DFT results

optB88-vdW run on CaAu2In (Fm-3m) finished: electronic density of states near the Fermi level (within about 0.2 eV) = 0.383 states/eV per atom, Fermi-surface average of v_F = 9.619 10⁵ m/s
PET-MAD-S 1.6 (machine-learned potential) run on In4GeP2S (I-42m) finished: formation energy per atom = -0.34 eV atom⁻¹
LDA run on YInO2 (P6_3/mmc) finished: electronic density of states near the Fermi level (within about 0.2 eV) = 0.206 states/eV per atom, G_H = 39.46 GPa, Young's modulus (Voigt–Reuss–Hill average) = 106.7 GPa, stiffness matrix element C11 = 165.3 GPa, stiffness matrix element C12 = 75.37 GPa, stiffness matrix element C13 = 89.25 GPa
r2SCAN run on monoclinic zirconia (P2_1/c), external pressure of 5 GPa finished: cell volume per atom = 11.4 Å³/atom; vs experimental value: ZrO2 (P21/c) at ambient pressure: volume 11.72 Å³/atom (diffraction)
OFR2 run on CuIr2Mo (P4/mmm) finished: formation energy per atom = -0.12 eV atom⁻¹
PBEsol run on Cd2Hg2MgS5 (Imm2) finished: cell volume per atom = 24.5 Å³/atom
MACE-MPA-0 (machine-learned potential) run on Mg4HgS2Te3 (R3m) (remark: without LO-TO splitting) finished: highest optical phonon frequency at Γ = 348 cm^-1
r2SCAN run on AlCdScO4 (R3m) (remark: doubtful: two programs disagree under PBEsol) finished: c-axis κ_lat at 300 K = 4.092 W/(m·K)